intermetallic Ti3Pt4 [I4/mmm, tetragonal] by HSE06 → formation energy -0.97 eV/atom
strontium copper oxide Sr2CuO4 [I4/mmm, tetragonal] by SCAN+rVV10 → computed band gap 0.00 eV
CsRbLi2Zn2O4 [C222, orthorhombic], +2% [001] uniaxial strain, lateral dimensions fixed by DSH → computed band gap 5.60 eV
tantalum tungsten molybdenum arsenide TaWMo2As4 [Amm2, orthorhombic] by r²SCAN → volume 16.4 Å³/atom
zirconium molybdenum silicide Zr2MoSi6 [C222, orthorhombic] by PBEsol → volume 15.1 Å³/atom
B19 WIr [Pmma], -0.8% biaxial strain in the (001) plane by HSE06 → volume 14.6 Å³/atom [measured: unstrained WIr (Pmma): volume 14.78 Å³/atom (diffraction)]
NaZrPO5 [C2/c, monoclinic] by LDA (remark: doubtful) → hole mass (harmonic mean over directions) 0.871 m_e
K2CdFCl3 [Immm, orthorhombic] by PBEsol → hole mass (harmonic mean over directions) 0.921 m_e, shear modulus (Hill average) 10.60 GPa, Young's modulus (Hill average) 28.26 GPa, highest zone-centre vibration of the computed cell 398.5 cm⁻¹, Poisson's ratio (Hill average) 0.333, longitudinal speed of sound in a polycrystal 3.801 km/s
chalcopyrite ZnSiAs2, P = 0.5 GPa by r²SCAN → change in volume -0.634 %
intermetallic Sc2Ru3Sn [C2/m, monoclinic] by HISS → computed band gap 0.00 eV
strontium palladium hydride Sr2PdH4 [I4/mmm, tetragonal], in the unit cell of Ca2PdH4 by HSE06 (remark: without LO-TO splitting) → highest zone-center phonon 1832 cm-1
HgCd2S2Te [P3m1, trigonal] by Stillinger-Weber (force field) → volume 27.6 Å³/atom
intermetallic TiIrRhIn [I-4m2, tetragonal] by PBEsol → lowest optical phonon at the zone centre (negative if imaginary) 139.0 cm⁻¹, resistivity from phonons at 300 K (in the basal plane) 46.89 μΩ cm, resistivity from phonons at 300 K (along c) 5.243 μΩ cm, electron-phonon coupling constant λ 0.208, electrons' mean free path at 300 K 14.49 nm
yttrium scandium indium nitride Y3Sc2InN6 [C2/m, monoclinic] by MACE-MPA-0 (machine-learned potential) (remark: without LO-TO splitting) → highest zone-center phonon 565 cm-1
cesium silver chloride Cs3Ag2Cl [P4/mmm, tetragonal] by PBEsol → bulk modulus 12 GPa
ordered Si0.5Ge0.5 [P-6m2, hexagonal] by LDA → volume 20.9 Å³/atom
Ge4P5N3 [R3, rhombohedral] by PET-OMAD-S (machine-learned potential) (remark: doubtful: the cell and its end members may not have kept one structure) → energy of mixing from GeN2 and GeP2 in the Pa-3 structure 132.7 meV/atom
gallium aluminum antimonide GaAl2Sb3 [I-4m2, tetragonal], P = 0.5 GPa by evGW@r²SCAN (remark: doubtful: the pseudopotential, basis or grid may have caused an error) → computed band gap 1.56 eV
intermetallic PtCu5 [P-62m, hexagonal] by PBEsol → lowest optical phonon at the zone centre (negative if imaginary) 100.0 cm⁻¹, resistivity from phonons at 300 K (in the basal plane) 3.438 μΩ cm, resistivity from phonons at 300 K (along c) 4.271 μΩ cm, electron-phonon coupling constant λ 0.159, electrons' mean free path at 300 K 24.41 nm
TaNb3V2C3 [P3m1] by PET-MAD-S 1.6 (machine-learned potential) → formation energy -0.58 eV/atom
zirconium palladium arsenide Zr2PdAs3 [P-4m2, tetragonal] by PET-MAD-S 1.6 (machine-learned potential) (remark: without LO-TO splitting) → highest zone-center phonon 228 cm-1
BSe [P63mc] by optPBE-vdW → density of states within about 0.2 eV of the Fermi level 0.380 states/eV per atom, mean Fermi velocity 6.126 10⁵ m/s, energy relative to the R-3m structure 910.2 meV/atom
Sc2Co [I4/mcm] by PBEsol → formation energy -0.26 eV/atom [measured: formation enthalpy -80.2 kJ/mol (give or take 0.02, by direct synthesis calorimetry)]
Be2GeSiP4 [I-4, tetragonal] by PET-OMat-S (machine-learned potential) → bulk modulus 87 GPa
Y2In2Se5S [Cm, monoclinic], uniaxially strained by -1.5% along [001] by r²SCAN+D3(BJ) → energy relative to the unstrained cell 1.175 meV/atom, uniaxial stress, positive in tension -0.877 GPa
gallium aluminum arsenide Ga2AlAs3 [P31m, trigonal] by r²SCAN → density 4.748 g/cm³, mean distance to the nearest neighbour 2.453 Å, lattice constant a 6.925 Å, lattice constant c 6.589 Å, mean distance from the As site to its 4 nearest neighbours 2.456 Å
Ga7N2P4As [R3m, rhombohedral] by PET-OMat-S (machine-learned potential) → lowest optical phonon at the zone centre (negative if imaginary) 40.40 cm⁻¹
BaSb2Al2O7 [R32, rhombohedral], uniaxially strained by -1.2% along [11-20] by PBEsol (remark: without LO-TO splitting) → highest zone-center phonon 970 cm-1
intermetallic Mg5TiAl2 [C222, orthorhombic] by MACE-MPA-0 (machine-learned potential) → lowest optical phonon at the zone centre (negative if imaginary) 98.37 cm⁻¹
RbAg2CuS2 [I4/mmm] by PBEsol → formation energy -0.32 eV/atom
Sc2CuAl3 [P-6m2] by PBEsol → bulk modulus 92 GPa
indium gallium aluminum phosphide In3Ga2AlP6 [P3m1, trigonal] by PBEsol (remark: without LO-TO splitting) → highest zone-center phonon 438 cm-1